DFT results

* V5SiC2 (I4/mcm), (213) surface: DFT-r2SCAN surface energy 2.96 J/m2
* β-TeO<sub>3</sub>: G0W0 from r²SCAN (with r²SCAN's spin-orbit coupling added) calculated excess of the least direct gap over the band gap by G0W0 with spin-orbit coupling 0.02 eV
* rhombohedral Bi2Te3 (R-3m): r²SCAN+D4 calculated least direct gap 0.76 eV [measured: smallest direct gap 0.18 eV]
* intermetallic MnFeSn<sub>4</sub> (I422): DFT-r2SCAN volume 20.0 Å³/atom
* beryllium hafnium nitride (BeHf<sub>6</sub>N<sub>4</sub>) (R-3m): DFT-r2SCAN calculated band gap 0.00 eV
* Bi<sub>2</sub>OS<sub>2</sub> (P4/nmm): vdW-DF3-opt2 density 7.55 g/cm³, energy above competing phases -6 meV/atom
* Sc2CS (P63/mmc): DFT-HSE06 calculated least direct gap 1.28 eV
* GdNi5 (P6/mmm), (10-10) surface: DFT-r2SCAN surface energy 2.03 J/m2
* Zr<sub>3</sub>GeO<sub>8</sub> (I-42m): G0W0 from r²SCAN calculated excess of the least direct gap over the band gap by G0W0, before the exciton 0.22 eV
* hafnium cobalt silicide (HfCo<sub>3</sub>Si<sub>2</sub>) (C2/m), (11-3) facet: PET-MAD, on structures that it relaxed and DFT didn't (remark: on (11−3), next to Co and Hf) energy of H2O's fragments side by side by a learned potential, which relaxed the structures -1.95 eV
* intermetallic FeRhAl<sub>2</sub> (P4/mmm): DFT-r2SCAN volume 12.9 Å³/atom
* intermetallic Fe<sub>4</sub>Al<sub>3</sub> (I4/mmm): DFT-r2SCAN energy of the cheapest swap of two unlike atoms 0.26 eV
* magnesium indium gallium oxide (MgInGaO<sub>4</sub>) (P4<sub>1</sub>22): DFT-HSE06 calculated band gap 3.88 eV
* ordered GaAl<sub>2</sub>O<sub>5</sub> (Pnnm), Zn<sub>Ga</sub>: the study of a defect in DD-RSH-CAM (with r²SCAN's lattice and size correction) defect's donor level by DD-RSH-CAM, below the conduction-band bottom 6.29 eV, defect's acceptor level by DD-RSH-CAM, above the valence-band top 3.38 eV, defect's deepest level by DD-RSH-CAM, from the nearer band edge 3.38 eV
* lanthanum bismuth telluride (La<sub>2</sub>BiTe) (R-3m): r²SCAN+rVV10 magnetic moment 0.00 μB/atom
* barium arsenide (Ba<sub>4</sub>As<sub>3</sub>) (I-43d): DFT-r2SCAN bulk modulus 33 GPa
* intermetallic LaCu<sub>3</sub>Zn<sub>2</sub> (Cmcm): DFT-r2SCAN shear modulus 30 GPa, Young's modulus 81 GPa
* Cd<sub>4</sub>B<sub>6</sub>O<sub>13</sub> (I-43m): DFT-HSE06 calculated least direct gap 4.32 eV, calculated band gap with spin-orbit coupling 4.19 eV
* zirconium titanium oxide (Zr<sub>2</sub>TiO<sub>6</sub>) (P4<sub>2</sub>/mnm), Mn<sub>Zr</sub>: r²SCAN, against HSE06's band edges defect's donor level, below the conduction-band bottom 3.59 eV, defect's acceptor level, above the valence-band top 2.10 eV, defect's deepest level, from the nearer band edge 2.09 eV
* cesium lanthanum praseodymium oxide (Cs<sub>24</sub>LaPr<sub>7</sub>O<sub>24</sub>) (Cm), (31-2) facet: DFT-r2SCAN surface energy 0.22 J/m2
* L12 Cu<sub>3</sub>Au: RPBE (remark: on (111)) double layer's capacitance in RPBE 18.2 μF/cm², potential of zero charge in RPBE -0.06 V
* ZrHg (P4/mmm): DFT-r2SCAN bulk modulus 111 GPa
* KTlCO3 (C2/m): r²SCAN+rVV10 shear modulus 8 GPa, Young's modulus 22 GPa
* Ba3Mn2IrO9 (R-3m): DFT-r2SCAN density 7.14 g/cm³, energy above competing phases 29 meV/atom, cohesive energy 5.34 eV/atom
* SrSiF<sub>6</sub> (R-3): DD-r²SCANH with spin-orbit coupling calculated band gap 14.13 eV
* rock-salt ZrB (Fm-3m), (100) facet: the study of adsorption in HSE06+D4 (starting from r²SCAN's structures) adsorption energy of H by HSE06+D4 -1.341 eV
* niobium manganese germanide (NbMnGe) (P-62m): DFT-r2SCAN formation energy -0.43 eV/atom
* Sn<sub>6</sub>SiO<sub>8</sub> (F-43m): r²SCAN+rVV10 volume 18.1 Å³/atom [measured: Sn6SiO8 (P63mc): volume 18.77 Å³/atom (diffraction)]
* Cu2ZnSnTe3Se (P1): a search for surface states (r²SCAN) (remark: may differ on a face or cut of like energy; a narrow gap among heavy atoms, without spin-orbit coupling) calculated part of the gap that surface states fill 0.24 eV
* ScZr2Sb (P42/mmc), (210) surface: DFT-r2SCAN surface energy 1.38 J/m2
* intermetallic NaTlBi (Pnma), (101) facet: RPBE (remark: relaxed again to a volume 9% larger than its try's) adsorption energy of H by RPBE 0.35 eV
* Ca<sub>3</sub>NBr<sub>3</sub> (P2<sub>1</sub>/m), (001) facet: DFT-r2SCAN surface energy 0.11 J/m2